Calculated properties

| formula | symmetry | functional | result | experiment |
|---|---|---|---|---|
| Bi2MnFeO6 | Pm | r²SCAN+U+rVV10 | mass density 7.94 g/cm3; decomposition energy (negative if stable) 47 meV/atom | - |
| Mo₃S₄ | Pbam | r2SCAN | average volume per atom 16 A^3/atom | Mo3S4 (R-3): volume = 18.99 Å³/atom (diffraction) |
| YbRu₂P₂ | I4/mmm | r2SCAN | net spin moment 0.0 μB per atom | - |
| HfIrB | Pnma | r2SCAN | formation energy per atom -0.9 eV/atom | - |
| Rb₂PbZnBr₆ | C2/m | HSE06 | calculated smallest valence-to-conduction band separation at the same k-point 3.81 eV | - |
| Ni2SnGe | Pmn21 | r2SCAN | bulk modulus K 130 GPa | - |
| ThRuGa | P6̄2m | r2SCAN | formation energy per atom -0.6 eV/atom | - |
| K₃Ta₃O₆(BO₃)₂ | P6̄2m | HSE06 | net spin moment 0.0 μB per atom | - |
| TiCrB₄ | Pbam | r2SCAN | average volume per atom 8 A^3/atom | - |
| GaTiTaO₆ | P4₂nm | HSE06 | calculated electronic band gap 3.6 eV | - |
| TlAlF4 | C2/c | r2SCAN | net spin moment 0.0 μB per atom | - |
| Heusler Fe₂MnGe | - | r2SCAN | net spin moment 0.0 μB per atom | Fe2MnGe (alloy, P63/mmc): saturation moment per atom = 1.275 μB (10 K, SQUID magnetometry up to 5 T) |
| Na3P | Fm-3m | HSE06 | calculated smallest valence-to-conduction band separation at the same k-point 1.35 eV; mass density 2.00 g/cm3; decomposition energy (negative if stable) 55 meV/atom | Na3P (Na3As type, P63/mmc): density = 1.74 g/cm³ (298 K) |
| Cs₂O (caesium oxide) | P4₂/mnm | r²SCAN+rVV10 | formation energy per atom -1.1 eV/atom | Cs2O (R-3m): formation enthalpy = -82.2 kcal/mol |
| Ag₃Fe(AsO₄)₂ | C2/m | r²SCAN+U | formation energy per atom -1.1 eV/atom | - |
| Sc6TiIn | P-6m2 | PBE | mass density 3.89 g/cm3; decomposition energy (negative if stable) 75 meV/atom; energy of cohesion 4.12 eV/atom; DOS(E_F) 1.89 per eV per atom | - |
| Li₃SrMnN₃ | R3̄ | PBE | formation energy per atom -0.6 eV/atom | - |
| CsVO2 | Pnma | r²SCAN+U | average volume per atom 19 A^3/atom | - |
| RbPbLu4Te4 | R-3m | r2SCAN | average volume per atom 31 A^3/atom | - |
| LaOS | Cmce | r²SCAN+rVV10 | bulk modulus K 97 GPa | - |
| CdZnGeS₄ | I4̄ | HSE06 | calculated electronic band gap 3.3 eV | - |
| Rb₂MoO₃(SeO₃) | Pnma | r²SCAN+U | net spin moment 0.0 μB per atom | - |
| MnO(OH) (manganese(III) oxyhydroxide) | Pna2₁ | r²SCAN+rVV10 | average volume per atom 8 A^3/atom | MnO(OH) (Pnma): volume = 8.72 Å³/atom (diffraction) |
| BaPbAu₂Cl₄F₂ | Cmm2 | HSE06 | calculated smallest valence-to-conduction band separation at the same k-point 3.08 eV | - |
| hexagonal MnPtGa | P63/mmc | r2SCAN | net spin moment 1.4 μB per atom | saturation moment per atom = 0.8767 μB (Ni2In type, powder, 4 K, VSM magnetometry) |
| NbFeSb (niobium iron antimonide) | F4̄3m | PBE | calculated smallest valence-to-conduction band separation at the same k-point 1.16 eV | - |
| PbO | P213 | r²SCAN+rVV10 | net spin moment 0.0 μB per atom | - |
| Fr₂NaSbCl₆ | P6₃mc | HSEsol | net spin moment 0.0 μB per atom | - |
| GeH₄ (germanium tetrahydride) | Imm2 | r²SCAN+D4 | average volume per atom 12 A^3/atom | - |
| KMnO₂ | I4̄2d | r²SCAN+U | maximum local moment m_max 3.12 μB; magnetisation μ_0M 0.00 T; energy gain of the FM state over the most stable alternative spin configuration -44 meV per magnetic atom | - |
| NaGe2MoO6 | P-1 | r2SCAN | formation energy per atom -1.9 eV/atom | - |
| Cs₃FeO₄ | P2₁2₁2₁ | r²SCAN+U | formation energy per atom -1.5 eV/atom | - |